Calculated properties

Zr2Ir2BiSb (P3m1, No. 156) | r²SCAN+D4, quasi-harmonic to first order | mean linear thermal expansion at 300 K by r2SCAN: 6.7 10⁻⁶/K | mean linear thermal expansion from 300 to 1000 K by r2SCAN: 6.9 10⁻⁶/K | mean Grüneisen parameter at 300 K by r2SCAN: 1.70
YPtIn (P-62m) | r²SCAN, quasi-harmonic to first order | mean linear thermal expansion at 300 K by r2SCAN: 11.7 10⁻⁶/K | mean linear thermal expansion from 300 to 1000 K by r2SCAN: 12.1 10⁻⁶/K | mean Grüneisen parameter at 300 K by r2SCAN: 1.99 | thermal pressure coefficient at 300 K by r2SCAN: 3.77 MPa/K
KBe2(BO3)F2 (R32) | r²SCAN+rVV10, quasi-harmonic to first order | mean linear thermal expansion at 300 K by r2SCAN: 27.6 10⁻⁶/K | mean Grüneisen parameter at 300 K by r2SCAN: 0.92 | thermal pressure coefficient at 300 K by r2SCAN: 2.08 MPa/K | thermal expansion along a at 300 K by r2SCAN: -3.1 10⁻⁶/K | thermal expansion along b at 300 K by r2SCAN: -3.1 10⁻⁶/K | thermal expansion along c at 300 K by r2SCAN: 88.9 10⁻⁶/K
α-MgH2 | r²SCAN, quasi-harmonic to first order | mean linear thermal expansion at 300 K by r2SCAN: 8.0 10⁻⁶/K | mean linear thermal expansion from 300 to 1000 K by r2SCAN: 14.3 10⁻⁶/K | mean Grüneisen parameter at 300 K by r2SCAN: 0.60
LuAlO3 (Pnma, No. 62) | r²SCAN, quasi-harmonic to first order | mean linear thermal expansion at 300 K by r2SCAN: 7.1 10⁻⁶/K | mean linear thermal expansion from 300 to 1000 K by r2SCAN: 8.7 10⁻⁶/K | mean Grüneisen parameter at 300 K by r2SCAN: 1.52 | thermal pressure coefficient at 300 K by r2SCAN: 4.56 MPa/K
KLu2AuO4 (P-3m1, No. 164) | r²SCAN+rVV10, quasi-harmonic to first order | mean linear thermal expansion at 300 K by r2SCAN: 8.0 10⁻⁶/K | mean linear thermal expansion from 300 to 1000 K by r2SCAN: 9.1 10⁻⁶/K | mean Grüneisen parameter at 300 K by r2SCAN: 1.15
BeSiO3 (Aem2, No. 39) | r²SCAN, quasi-harmonic to first order | mean linear thermal expansion at 300 K by r2SCAN: 3.3 10⁻⁶/K | mean linear thermal expansion from 300 to 1000 K by r2SCAN: 5.7 10⁻⁶/K | mean Grüneisen parameter at 300 K by r2SCAN: 0.39 | thermal expansion along a at 300 K by r2SCAN: 3.5 10⁻⁶/K | thermal expansion along b at 300 K by r2SCAN: 0.2 10⁻⁶/K | thermal expansion along c at 300 K by r2SCAN: 6.3 10⁻⁶/K
RuOsIr2 (R-3) | r²SCAN, quasi-harmonic to first order | mean linear thermal expansion at 300 K by r2SCAN: 6.5 10⁻⁶/K | mean linear thermal expansion from 300 to 1000 K by r2SCAN: 6.8 10⁻⁶/K | mean Grüneisen parameter at 300 K by r2SCAN: 2.54 | thermal expansion along a at 300 K by r2SCAN: 6.4 10⁻⁶/K | thermal expansion along b at 300 K by r2SCAN: 6.4 10⁻⁶/K | thermal expansion along c at 300 K by r2SCAN: 6.6 10⁻⁶/K
Rb2SiF6 (Fm-3m, No. 225) | r²SCAN+rVV10, quasi-harmonic to first order | mean linear thermal expansion at 300 K by r2SCAN: 43.4 10⁻⁶/K | mean Grüneisen parameter at 300 K by r2SCAN: 1.53 | thermal pressure coefficient at 300 K by r2SCAN: 3.14 MPa/K
NaCaC2N (Cm, No. 8) | r²SCAN, quasi-harmonic to first order | mean linear thermal expansion at 300 K by r2SCAN: 15.0 10⁻⁶/K | mean linear thermal expansion from 300 to 1000 K by r2SCAN: 16.5 10⁻⁶/K | mean Grüneisen parameter at 300 K by r2SCAN: 1.35
ferruccite (NaBF4) | r²SCAN, quasi-harmonic to first order | mean linear thermal expansion at 300 K by r2SCAN: 48.9 10⁻⁶/K | mean Grüneisen parameter at 300 K by r2SCAN: 1.54; vs lab value: linear thermal expansion coefficient 84.3 10⁻⁶/K (293 to 513 K, synchrotron powder XRD)
La3Au4Si4 (Immm) | r²SCAN, quasi-harmonic to first order | mean linear thermal expansion at 300 K by r2SCAN: 12.1 10⁻⁶/K | mean linear thermal expansion from 300 to 1000 K by r2SCAN: 12.6 10⁻⁶/K | mean Grüneisen parameter at 300 K by r2SCAN: 2.02 | thermal pressure coefficient at 300 K by r2SCAN: 3.67 MPa/K